Computed values

Be0.967V0.033Se (space group F-43m), random solid solution by r²SCAN => volume 17.4 Å³ per atom
BaCu3O4 (space group Cmmm) by r²SCAN => volume 14.9 Å³ per atom [measured: volume 14.97 Å³/atom (diffraction)]
Mg3N2 (space group Ia-3) by r²SCAN => volume 12.2 Å³ per atom
Hg0.75Mn0.25Se (space group F-43m), random solid solution by r2SCAN+rVV10 => volume 27.8 Å³ per atom
NaRhZrO4 (space group Imma) by r²SCAN => volume 12.8 Å³ per atom
La3Ir0.125Ta0.875O7 (space group Cmcm), random solid solution by r²SCAN (remark: The cell didn't keep the structure that is given, since the atoms of one kind of site moved 0.14 Å together, so its values are those of a distorted form) => volume 15.0 Å³ per atom
zircon-type ScAsO4 by r²SCAN => volume 11.5 Å³ per atom
Sn0.75Pt0.25O2 (space group P4_2/mnm), random solid solution by r²SCAN => volume 11.8 Å³ per atom
BaMn3(PO4)3 (space group Imma) by r²SCAN => volume 12.8 Å³ per atom [measured: volume 12.76 Å³/atom (296 K, diffraction)]
BiInS2 (space group C2/m) by r2SCAN+rVV10 => volume 26.6 Å³ per atom
FeMoO4 (space group P2/c) by r2SCAN+U => volume 11.2 Å³ per atom
GaP3O9 (space group P2_1/c) by r²SCAN => volume 14.5 Å³ per atom
AlN0.967Sb0.033 (space group P6_3mc), random solid solution by r²SCAN => volume 10.8 Å³ per atom
Pb0.491Mg0.509S (space group Fm-3m), random solid solution by r2SCAN+rVV10 => volume 22.1 Å³ per atom
GaTe0.636S0.364 (space group P6_3/mmc), random solid solution by r2SCAN+rVV10 => volume 27.5 Å³ per atom
PbGa2PaBr8 (space group P2/m) by r2SCAN+rVV10 => volume 35.5 Å³ per atom
Cd0.75Cr0.25Se (space group P6_3mc), random solid solution by r2SCAN+rVV10 => volume 27.1 Å³ per atom
HfHTeCl (space group R3m) by r2SCAN+rVV10 => volume 19.7 Å³ per atom
AgInSeS (space group I-42d), random solid solution by r2SCAN+rVV10 => volume 25.8 Å³ per atom
HfS1.872O0.128 (space group P-3m1), random alloy by r2SCAN+rVV10 => volume 22.1 Å³ per atom
Y0.5La0.5B6 (space group Pm-3m), random solid solution by r²SCAN => volume 10.0 Å³ per atom
Sb2S0.312Se2.688 (space group Pnma), random alloy by r2SCAN+rVV10 => volume 27.6 Å³ per atom
Ba0.733Sr0.267S3 (space group P-42_1m), random solid solution by r2SCAN+rVV10 => volume 23.9 Å³ per atom
stannite Cu2CdGeSe4 (space group I-42m) by r²SCAN => volume 23.1 Å³ per atom
Ba6IrO2 (space group C2/c) by r2SCAN+rVV10 => volume 42.6 Å³ per atom
PbTcO4Br (space group C2/m) by r2SCAN+rVV10 => volume 20.9 Å³ per atom
Sn0.952Nb0.048Se2 (space group P-3m1), random alloy by r2SCAN+rVV10 => volume 26.3 Å³ per atom
BaSrPtAl (space group R3m) by r2SCAN+rVV10 => volume 35.0 Å³ per atom
BiInSe3 (space group Pnma) by r2SCAN+rVV10 => volume 27.4 Å³ per atom
ErCoC2 (space group Amm2) by r²SCAN => volume 11.6 Å³ per atom
SnV3O9 (space group Cc) by r2SCAN+U => volume 16.2 Å³ per atom
Zr2InN0.75C0.25 (space group P63/mmc), random alloy by r²SCAN => volume 17.7 Å³ per atom